K3CrF6 (Fm-3m) by mBJ => maximum spin magnetic moment on a single atom 2.748 μ_B
monoclinic CoCuF₆Rb₂ (C2/m, monoclinic) by r²SCAN => maximum spin magnetic moment on a single atom 2.830 μ_B
VZrSe4, sheet by HSE => maximum spin magnetic moment on a single atom 1.677 μ_B
tetragonal CoCsF₄Li (P4/mmm, tetragonal) by GGA-PBE => maximum spin magnetic moment on a single atom 2.434 μ_B
monoclinic F₁₂Fe₃K₂Li (C2/m, monoclinic) by PBE+U => maximum spin magnetic moment on a single atom 4.420 μ_B
Mn3Rh4Si3 (Cmc21) by GGA-PBE => maximum spin magnetic moment on a single atom 3.120 μ_B
rhombohedral BiCrO₃ (R32, rhombohedral), -3% uniaxial deformation along [0001] by PBE0 => maximum spin magnetic moment on a single atom 2.462 μ_B [experimental value: unstrained BiCrO3 (C2/c): ordered moment 2.55 μB (for Cr, by neutron diffraction)]
tetragonal Co₃Ga₁₆Gd₄ (P4/mmm, tetragonal) by PBE+U => maximum spin magnetic moment on a single atom 6.920 μ_B